LuBi2O4Cl (P4/mmm): calculated and measured properties

Lattice constant c. Measurements give 8.856 Å (diffraction). Calculations give 8.978 Å with HSE, 8.805 Å with GGA-PBEsol and 9.041 Å with GGA-PBE.

Volume. Experiment gives 16.18 Å³/atom (diffraction). Calculations give 15.44 Å³/atom with DFT-LDA, 16.21 Å³/atom with r2SCAN+D3(BJ)-ATM, 16.48 Å³/atom with rev-vdW-DF2, 16.38 Å³/atom with PET-MAD-S 1.6 (machine-learned potential), 15.74 Å³/atom with PBEsol+D3, 16.11 Å³/atom with r2SCAN+rVV10, 15.54 Å³/atom with PBEsol+D3(BJ)+U, 16.05 Å³/atom with GGA-PBEsol, 16.41 Å³/atom with r2SCAN+U, 16.41 Å³/atom with r²SCAN, 16.44 Å³/atom with HSE, 16.8 Å³/atom with PET-OMat-S (machine-learned potential), 16.35 Å³/atom with PET-OMAD-S (machine-learned potential) and 16.99 Å³/atom with GGA-PBE.

Lattice constant a. Measurements give 3.823 Å (diffraction). Calculations give 3.817 Å with GGA-PBEsol, 3.827 Å with HSE and 3.855 Å with GGA-PBE.